{"formula": "Sr2NbO4", "sg": "I4/mmm", "case": "neutral Nb vacancy, 35-atom cell, from the pure elements", "xc": "r²SCAN", "formation energy [eV]": 0.65}
{"formula": "InCa₃N₃", "sg": "P6₃/m", "case": "(0001) slab, 5.0 Å thick film", "xc": "r2SCAN+SOC", "calculated band gap [eV]": 1.39}
{"formula": "K2NiF4-type Ca₂SiO₄", "case": "Mo-on-Si substitution, substituted fraction x = 1/5", "xc": "AK13", "net spin moment of the cell [μB]": 2, "largest spin moment on one atom [μB]": 1.728}
{"formula": "In₂Au₃Pd", "sg": "C2/m", "xc": "OFR2", "calculated band gap [eV]": 0.00}
{"formula": "Ga₂SSe₂", "sg": "Imm2", "case": "Te-on-Se substitution, substituted fraction x = 1/18", "xc": "r2SCAN+D3(BJ)+SOC", "calculated widest gap near the Fermi level [eV]": 1.799, "calculated gap between filled and empty levels [eV]": 1.799}
{"formula": "Mn₂PbI₆", "sg": "C2/m", "xc": "rVV10", "lowest optical phonon at the zone centre (negative if imaginary) [cm⁻¹]": 25.47}
{"formula": "Si₃GeS₈", "sg": "I-42m", "xc": "r2SCAN+D3(BJ)", "electron effective mass [electron masses]": 0.58}
{"formula": "SnCuAg₂Te₄", "sg": "I-42m", "xc": "PBEsol", "density of states within about 0.4 eV of the Fermi level [states/eV per atom]": 0.429}
{"formula": "RbAgZnS2", "sg": "Cmme", "lab value": "RbAgZnS2 (alloy, I4/mmm): band gap = 2.05 eV (UV-vis diffuse reflectance)", "xc": "M08-SO", "calculated widest gap near the Fermi level [eV]": 4.894, "calculated gap between filled and empty levels [eV]": 4.894}
{"formula": "PtIrCaSi₂", "sg": "Cmme", "xc": "MS1", "density of states within about 0.4 eV of the Fermi level [states/eV per atom]": 0.351}
{"formula": "V₂Ca₃O₈", "sg": "C2/m", "case": "Pb-on-Ca substitution (site 2 of 2), substituted fraction x = 1/12", "xc": "PBEsol", "substitution energy [eV]": 4.40}
{"formula": "Nb2W", "sg": "I4/mmm", "case": "(001) surface, 19.4 Å film", "xc": "PBEsol", "density of states within about 0.2 eV of the Fermi level [states/eV per atom]": 1.054}